First-principles data

MgZnO2 (space group Cmmm) by revTPSS => volume 13 Å³ per atom
C14 Cr<sub>2</sub>Ta by MACE-MPA-0 (machine-learned potential) => volume 14 Å³ per atom; vs experiment: volume = 14.11 Å³/atom (diffraction)
wurtzite BP (space group P6<sub>3</sub>mc, No. 186) by SevenNet-l3i5 (machine-learned potential) => volume 12 Å³ per atom; vs experiment: BP (F-43m): volume = 11.77 Å³/atom (diffraction)
monoclinic magnesium cadmium sulfide (MgCdS<sub>2</sub>) (space group Cm, No. 8) by r²SCAN => volume 24 Å³ per atom
orthorhombic tungsten molybdenum silicide (WMoSi<sub>4</sub>) (space group Cmme, No. 67) by PET-MAD-S 1.6 (machine-learned potential) => volume 13 Å³ per atom
rock-salt GeTe by PET-MAD-S 1.6 (machine-learned potential) => volume 27 Å³ per atom; vs experiment: volume = 27.27 Å³/atom (diffraction)
SnGe3S6Se2 (space group R-3m) by GGA-PBE => volume 22 Å³ per atom
monoclinic Zn<sub>4</sub>S<sub>3</sub>Se (space group Cm, No. 8) by optB88-vdW => volume 21 Å³ per atom
tetragonal YLaP<sub>2</sub>O<sub>8</sub> (space group I-4m2, No. 119) by SevenNet-0 (machine-learned potential) => volume 13 Å³ per atom
Zn3Sb2P4 (space group P-43m) by r²SCAN => volume 24 Å³ per atom
monoclinic TiHfAs<sub>2</sub>Br<sub>2</sub> (space group Pm, No. 6) by PBE+D3(BJ) => volume 24 Å³ per atom
hexagonal tantalum niobium nitride (Ta<sub>5</sub>NbN<sub>6</sub>) (space group P-62m, No. 189) by MACE-MPA-0 (machine-learned potential) => volume 11 Å³ per atom
orthorhombic MoSi<sub>2</sub>C<sub>3</sub> (space group Imm2, No. 44) by GGA-PBEsol => volume 11 Å³ per atom
cubic Hf<sub>4</sub>CN<sub>3</sub> (space group Pm-3m, No. 221) by r²SCAN => volume 12 Å³ per atom
tetragonal strontium zirconium titanium oxide (Sr<sub>2</sub>ZrTiO<sub>6</sub>) (space group P4mm, No. 99) by GGA-PBEsol => volume 13 Å³ per atom
FeNiTlTe2 (space group F222) by PET-OMat-S (machine-learned potential) => volume 24 Å³ per atom
orthorhombic intermetallic BaSr (space group Cmmm, No. 65) by MACE-MPA-0 (machine-learned potential) => volume 58 Å³ per atom
rhombohedral lutetium bismuth aluminum oxide (LuBiAl<sub>2</sub>O<sub>6</sub>) (space group R3, No. 146) by SevenNet-0 (machine-learned potential) => volume 11 Å³ per atom
cubic W (space group Im-3m, No. 229) by rSCAN => volume 16 Å³ per atom; vs experiment: volume = 15.85 Å³/atom (298 K, diffraction)
monoclinic Ga<sub>3</sub>InAs<sub>3</sub>Sb (space group Cm, No. 8) by MACE-MPA-0 (machine-learned potential) => volume 27 Å³ per atom
trigonal Zn<sub>5</sub>MgS<sub>3</sub>Te<sub>3</sub> (space group P31m, No. 157) by vdW-DF-C09 => volume 24 Å³ per atom
monoclinic Al<sub>2</sub>PAs (space group Cm, No. 8) by PET-OMAD-S (machine-learned potential) => volume 22 Å³ per atom
rhombohedral HfNI (space group R-3m, No. 166) by PBE+D3(BJ) => volume 20 Å³ per atom
trigonal PbAl<sub>2</sub>GeI<sub>2</sub> (space group P3m1, No. 156) by LDA => volume 27 Å³ per atom
trigonal SnC<sub>2</sub>Si<sub>9</sub> (space group P3, No. 143) by GFN1-xTB (tight binding) => volume 18 Å³ per atom
orthorhombic zirconium titanium silicide (ZrTiSi<sub>2</sub>) (space group Pmn2<sub>1</sub>, No. 31) by GGA-PBE => volume 16 Å³ per atom
tetragonal copper oxide (CuO) (space group P4<sub>2</sub>/mmc, No. 131) by GGA-PBE => volume 11 Å³ per atom; vs experiment: CuO (C2/c): volume = 10.11 Å³/atom (diffraction)
orthorhombic HfSiO<sub>4</sub> (space group Ima2, No. 46) by GGA-PBE => volume 25 Å³ per atom; vs experiment: HfSiO4 (I41/amd): volume = 10.73 Å³/atom (diffraction)
trigonal GaAl<sub>3</sub>Te<sub>2</sub>Se<sub>2</sub> (space group P3m1, No. 156) by PBE+D3(BJ) => volume 27 Å³ per atom
tetragonal TiBaO<sub>3</sub> by optB88-vdW => volume 13 Å³ per atom; vs experiment: volume = 12.85 Å³/atom (diffraction)
trigonal copper hafnium phosphide (Cu<sub>2</sub>HfP<sub>2</sub>) (space group P-3m1, No. 164) by SevenNet-l3i5 (machine-learned potential) => volume 15 Å³ per atom
InAlO3 (space group R3c) by SevenNet-0 (machine-learned potential) => volume 11 Å³ per atom